Sc4Te3SeS3 (C2, No. 5)
functional: PBEsol
remark: doubtful
hole effective mass (harmonic mean over directions): 0.361 m_e

FeSi-type MnSi
functional: PBEsol
average DOS within approximately ±0.2 eV of the Fermi level: 0.689 states/eV per atom
degree of spin polarisation around E_F: -34.80 %
maximum site-projected spin moment: 0.930 Bohr magnetons
observed: ordered moment = 0.4 μB (B20, for Mn, approximate, low-temperature helical phase)

CoIn (Pm-3m, No. 221)
functional: LDA
remark: without LO-TO splitting
highest-frequency Γ mode without LO–TO splitting: 214 1/cm

rock-salt InN (Fm-3m), -2.4% biaxial strain in the (110) plane, other dimensions held
functional: r²SCAN
strain energy: 21.89 meV per atom
mean in-plane stress (negative in compression): -12.27 GPa

BaPdInSi2 (I4mm, No. 107)
functional: PBEsol
remark: without LO-TO splitting
highest-frequency Γ mode without LO–TO splitting: 279 1/cm

RuIn3 (P42/mnm, No. 136), +2.4% strain applied along the [110] axis
functional: HISS
calculated energy band gap: 0.5 eV

Ir2Ag3 (R-3m)
functional: HSE12s
calculated energy band gap: 0.0 eV

SrMgAg (P4/nmm, No. 129)
functional: r²SCAN
density: 4.255 g/cm^3
average distance from each atom to its closest neighbor: 3.057 Å
unit cell dimension a: 4.636 Å
unit-cell parameter c: 7.983 Å
avg. NN distance at the Ag site (4 neighbors): 2.864 Å

LaC2 (Fmmm, No. 69)
functional: PBEsol
V/N: 16 Å^3/atom
observed: LaC2 (I4/mmm): volume = 16.95 Å³/atom (diffraction)

Mg2Zn2S3Te (Amm2), at 3 GPa
functional: r²SCAN
lowest zone-center optical phonon frequency (negative if imaginary): 48.09 1/cm

Co4Ga3Ge (P4/mmm, No. 123), uniaxial strain ∥ [110]: +1%, transverse dimensions constant
functional: HSE06
magnetic moment per atom: 0.4 Bohr magnetons per atom

Mg5Sc3 (I4/mmm, No. 139)
functional: MS2
enthalpy of formation: 0.0 eV atom⁻¹

ReFe2In (Fm-3m, No. 225)
functional: PBEsol
single-crystal elastic constant C12: 194.6 GPa
single-crystal elastic constant C44: 82.92 GPa
polycrystalline Poisson's ratio ν (Hill average): 0.395
polycrystalline longitudinal sound velocity: 4.601 km s⁻¹
transverse elastic wave velocity in the polycrystal: 1.919 km s⁻¹
elastic-constant Debye temperature T_D: 272.0 K

SrCaP (P2/m, No. 10)
functional: HSE06+D3(BJ)
V/N: 36 Å^3/atom

Ca4SeTe3 (Cmmm), +3% uniaxial strain along [010], other dimensions held
functional: r²SCAN
lowest zone-center optical phonon frequency (negative if imaginary): 63.24 1/cm
mean electronic dielectric constant ε_∞: 5.645
directionally averaged long-wavelength refractive index: 2.376

Nb2W2C3 (R3m, No. 160)
functional: rev-vdW-DF2
average DOS within approximately ±0.2 eV of the Fermi level: 0.439 states/eV per atom

BeZn4S5 (I-4m2, No. 119), +1.2% (001) biaxial strain
functional: HSE06
remark: without LO-TO splitting
highest-frequency Γ mode without LO–TO splitting: 556 1/cm

CdSe (Fm-3m), +2% biaxial strain in the (001) plane, other dimensions held
functional: PET-OMat-S (machine-learned potential)
remark: without LO-TO splitting
highest-frequency Γ mode without LO–TO splitting: 82 1/cm
observed: unstrained CdSe (wurtzite, P63mc): zone-centre TO phonon = 174 cm⁻¹ (E1, Raman)

Ga3NPAs (P3m1, No. 156), P = 5 GPa
functional: vdW-DF-cx
average DOS within approximately ±0.2 eV of the Fermi level: 0.082 states/eV per atom

Ba4Co2Ag2CN (I4/mmm, No. 139)
functional: HSE06
average DOS within approximately ±0.4 eV of the Fermi level: 0.371 states/eV per atom
frequency of the highest optical mode at Γ in the computed cell: 719.1 1/cm

SrCaCdAsSb (Cmc21), -1% uniaxial strain along [100]
functional: HSE06
unit cell dimension a: 4.476 Å
b: 17.26 Å
unit-cell parameter c: 7.656 Å
density: 4.906 g/cm^3
average distance from each atom to its closest neighbor: 2.880 Å
minimum first-shell coordination distance d_min of Sb: 2.942 Å

Sb2AlP2As (P-3m1)
functional: HSE06
remark: without LO-TO splitting
highest-frequency Γ mode without LO–TO splitting: 251 1/cm

Ru3RhSn8 (P422, No. 89), +1% (100) biaxial strain
functional: MACE-MPA-0 (machine-learned potential)
remark: without LO-TO splitting
highest-frequency Γ mode without LO–TO splitting: 167 1/cm

Cr3Co6In2Ga (Immm)
functional: SevenNet-0 (machine-learned potential)
enthalpy of formation: 0.0 eV atom⁻¹